## trigonal CoRhSb₂ (P3̄m1, #164)
DFT (r2SCAN) results
remark: metallic, and in good metals electrons carry most of the heat
K/G: 1.88
longitudinal wave velocity: 4.79 km s⁻¹
transverse acoustic velocity: 2.67 km s⁻¹
mean sound speed: 2.97 km s⁻¹
T_Debye: 339 K
amorphous limit of the lattice thermal conductivity: 0.82 W/(m·K)

## rhombohedral titanium (Ti) (R3̄m, #166)
DFT (r2SCAN) results
volume: 17.4 Å^3/atom
experiment: Ti (P63/mmc): volume = 17.64 Å³/atom (diffraction)

## monoclinic C₁₂H₁₂N₂O₄S₂ (C2/c, #15)
r²SCAN+rVV10 results
energy offset between the first and second valence bands: 0.00 eV

## Ac2CuNiO6 (Fm-3m)
hybrid DFT (HSE06) results
calculated VBM–CBM gap: 0.00 eV

## rhombohedral Rb₄La₃BiS₈ (R3̄m, #166)
r²SCAN+rVV10 results
size of the Bi NMR quadrupolar coupling CQ: 49.3 MHz
highest NQR transition frequency for Bi: 8.21 MHz

## Sc12Pt6In (Im-3)
DFT (r2SCAN) results
density of states at the Fermi energy: 0.74 per eV per atom

## cubic CuMg₃O₄ (Pm3̄m, #221)
DFT (r2SCAN) results
closest Cu–O contact distance: 2.10 angstrom
closest Mg–O contact distance: 2.10 angstrom

## hexagonal YMn₄B (P6/mmm, #191)
DFT (r2SCAN) results
on-site magnetic moment m_B: -0.26 μB

## hexagonal NiGaCm₃S₇ (P6₃, #173)
DFT (r2SCAN) results
size of the Ga NMR quadrupolar coupling CQ: 0.501 MHz
highest NQR transition frequency for Ga: 0.254 MHz

## tetragonal BaNi₄As₃ (P4/mmm, #123)
DFT (r2SCAN) results
⟨q_Bader⟩(Ba): 1.31 e
⟨q_Bader⟩(Ni): 0.11 e
⟨q_Bader⟩(As): -0.58 e

## Rb4CrSe4 (P42/nmc)
r²SCAN+rVV10 results
volume: 35.3 Å^3/atom

## tetragonal Co₅Zn₂GeB₂ (P4/mbm, #127)
DFT (r2SCAN) results
closest Co–B contact distance: 1.99 angstrom
closest Co–Ge contact distance: 2.39 angstrom
closest Zn–B contact distance: 2.46 angstrom